DFT results

According to DFT (r2SCAN), La₂Cu₂Al(013) (Immm, orthorhombic) has a work function φ of 3.18 eV. At the AMSET without the carriers' screening of phonons (r²SCAN's bands fitted to HSE06's, with spin-orbit coupling) level, ordered Mg₀.₇₅Zn₀.₂₅O (Pm3̄m, cubic) shows a p-type carrier mobility at 900 K computed with AMSET of 3 cm² V⁻¹ s⁻¹, a maximum p-type power factor at 900 K from AMSET of 8.6 μW/(cm K²), an AMSET thermopower at 900 K for 10¹⁹ cm⁻³ hole doping of 536 uV/K, a ZT_max (p-type, T = 900 K, κ_ph assumed) of 0.60, a hole drift mobility along the second-best axis at T = 900 K from AMSET of 3 cm² V⁻¹ s⁻¹ and a polar optical phonon scattering rate of holes in the pure crystal at 900 K of 596.7 per ps. According to rev-vdW-DF2, PbSb₂Te₄ (R3̄m, rhombohedral) has a total magnetic moment per atom of 0.00 Bohr magnetons per atom. At the DFT (r2SCAN) level, MgIrO4 (P21/c) shows a mass density of 7.18 g/cm³, an energy relative to the most stable decomposition products of 53 meV atom⁻¹, a cohesive energy (E_coh) of 4.82 eV atom⁻¹ and a total density of states (TDOS) at E_F of 0.10 per eV per atom. According to DFT (r2SCAN), GdAlO3 perovskite (Pnma) has a volume per atom of 10.3 Å3/atom. When it is measured, the volume is 10.38 Å³/atom (295 K, diffraction). At the DFT (r2SCAN) level, Ba₃IrO₆ (C2/m, monoclinic) shows a computed Kane energy at the minimum direct band gap of 0.01 eV. At the Boltzmann equation in r²SCAN level, Cd₂Si₂BiAs₃ (C2, monoclinic) shows a relative coherence contribution to the lattice thermal conductivity at 300 K (BTE, r2SCAN) of 2.25 %, a max-to-min anisotropy ratio of the phonon thermal conductivity at 300 K from r²SCAN BTE calculations of 1.22, a worst-direction phonon thermal conductivity k_ph at 300 K (Boltzmann transport, r2SCAN) of 3.25 W/m·K, an average frequency-normalised phonon linewidth at 300 K (Boltzmann transport, r2SCAN) of 1.51 % and an average lattice thermal conductivity at 300 K from the Boltzmann transport equation with r2SCAN of 3.54 W/m·K. At the DFT-PBEsol level, Ni₂TaAl (Fm3̄m, cubic) shows a ΔH_f of -0.47 eV atom⁻¹. At the r²SCAN, of the electrons alone, at long wavelengths level, Cu₂ZnGeTe₂S₂ (C2, monoclinic) shows an optical birefringence of 0.337 and an optical index n of 3.434. At the r²SCAN, harmonic level, Ba₃In₂O₆ (I4/mmm, tetragonal) (element: O) shows a r2SCAN wavenumber of the lowest Γ-point optical phonon (negative when imaginary) of 60 cm-1, a max. phonon frequency at q = 0 (r2SCAN, without NAC) of 566 cm-1, a lowest r2SCAN vibrational frequency among modes that double the unit cell (negative for an imaginary mode) of 37 cm-1, a frequency of the leading phonon instability in r²SCAN (negative, 0 if no mode is unstable) of 0 cm-1, an ω_max (r2SCAN) of 640 cm-1 and an avg. phonon freq. (DFT, r2SCAN) of 235 cm-1. At the DFT (r2SCAN) level, Nb₃Cu(110) (P4/nmm, tetragonal) shows a surface energy per unit area of 2.16 J/m^2. According to DFT (r2SCAN), monoclinic HfO2 (P21/c) has a mass density of 10.10 g/cm³, an energy relative to the most stable decomposition products of -389 meV atom⁻¹ and a cohesive energy (E_coh) of 7.82 eV atom⁻¹. As measured, HfO2 (P21/c) has a density of 10.108 g/cm³ (monoclinic, baddeleyite type, 298 K, X-ray density) and a cohesive energy of 7.81 eV per atom (monoclinic, atomization enthalpy at 298 K, thermochemical cycle). At the r²SCAN+rVV10 level, Cs2ZrW3O12 (C2) shows a mass density of 6.40 g/cm³, an energy relative to the most stable decomposition products of -9 meV atom⁻¹ and a cohesive energy (E_coh) of 6.39 eV atom⁻¹. At the Slack's formula on r²SCAN's elastic constants level, ordered Mg₀.₅Zn₀.₅O (Pna2₁, orthorhombic) shows a lattice thermal conductivity at 300 K from the Slack model of 2.72 W/m·K. According to the Bethe-Salpeter equation for an X-ray absorption spectrum (on r²SCAN's bands), CePa₂O₇ (R3̄m, rhombohedral) (element: O, site: O3) (remark: at one of O's 4 sites) has a BSE absorption cross-section at the first O K-edge peak of 2.00 Mb. According to DFT (r2SCAN), Y₃Zr₂N₄ (C2/m, monoclinic) has a ΔH_f of -1.73 eV atom⁻¹. At the DFT (r2SCAN) level, CuZn₂InS₄ (Pmn2₁, orthorhombic) shows an electronic part of the relative permittivity (ε_el) of 6.46, a lowest Γ-point optical vibrational wavenumber of 60 cm-1, a highest optical phonon frequency for q → 0 including the nonanalytic term of 349 cm-1 and a mean wavenumber of the polar vibrational modes of 264 cm-1. According to DFT (r2SCAN), L12 Fe₃Ge(111) has a surface energy per unit area of 1.79 J/m^2. At the Boltzmann equation in the hybrid HSE06 level, Sc₂Te₃ (scandium(III) telluride) (R3̄c, rhombohedral) (temperature: 300) shows an average lattice thermal conductivity at 300 K from the Boltzmann transport equation (HSE06) of 3.87 W/m·K, a lattice contribution to the thermal conductivity at 300 K, minimized over direction (Boltzmann equation, HSE06 hybrid functional) of 3.19 W/m·K, a ratio of maximum to minimum directional lattice thermal conductivity at 300 K from the Boltzmann transport equation with HSE06 of 1.65, a mean phonon Γ/ω (HSE06, 300 K) of 1.8 % and a fractional contribution of the wave-like channel to κ_ph at T = 300 K (BTE, HSE06 force constants) of 4.54 %. According to DFT (r2SCAN), Zr₄Zn₂O (C2/m, monoclinic) has a r2SCAN electron-phonon resistivity at 300 K in the lowest-resistivity direction, including any SOC correction of 49.44 micro-ohm cm. At the time-dependent r²SCAN level, Pr2Rh2Cu (C2/c) shows an energy of the dominant peak in the electron energy-loss spectrum from time-dependent DFT of 30.8 eV. According to hybrid DFT (HSE06), Sr₂La₂O₅ (C2/m, monoclinic) has a computed direct band gap of 4.97 eV. At the r²SCAN+rVV10, from the optical spectrum level, SmCo₂B₂ (I4/mmm, tetragonal) shows a conduction-electron plasma energy of 4.23 eV. According to DFT (r2SCAN), Ta₂GeC (P6₃/mmc, hexagonal) has a modulus of rigidity of 114 GPa and a Young's modulus of 293 GPa. According to DFT (r2SCAN), Ni₃Au₄ (I4/mmm, tetragonal) has a transport spin polarisation P_t (negative for minority spin) of 29 %, a smallest unscreened plasma frequency for any polarisation direction of 4.91 eV, a maximum plasma frequency over all directions of 5.00 eV, a ρλ product of 10.9 10⁻¹⁶ Ω m², a minimum ρλ over the transport axes of 10.7 10⁻¹⁶ Ω m² and a ρ_0λ along the worst transport axis of 11.4 10⁻¹⁶ Ω m². According to DFT (r2SCAN), LuPt₂Si₂(102) (I4/mmm, tetragonal) has a surface energy per unit area of 1.31 J/m^2. According to DFT (r2SCAN), the (001) surface of Lu3Cu4Si4 (Immm) has a surface energy per unit area of 1.79 J/m^2. At the DFT (r2SCAN) level, Y₅ZnTe₄(110) (I4/m, tetragonal) shows a work function φ of 3.18 eV. According to an optimally tuned hybrid (PBE-based), ordered Mg₀.₅Cd₀.₅SiP₂ (I4̄, tetragonal) has an optimally tuned α_SR of 24.4 % and a spread Ω of the Wannier function used in the optimal tuning of 2.89 Å². According to DFT (r2SCAN), Ti₃Co₄Zn(101̄0) (R3̄m, rhombohedral) has a work function φ of 3.89 eV. At the r²SCAN+rVV10 level, ordered Mg₀.₅Hg₀.₅Te (I4̄2d, tetragonal) shows a volume per atom of 34.0 Å3/atom. According to DFT (r2SCAN), CaPbTe₂ (R3̄m, rhombohedral) has a mass density of 6.14 g/cm³, an energy relative to the most stable decomposition products of 23 meV atom⁻¹ and a cohesive energy (E_coh) of 3.55 eV atom⁻¹.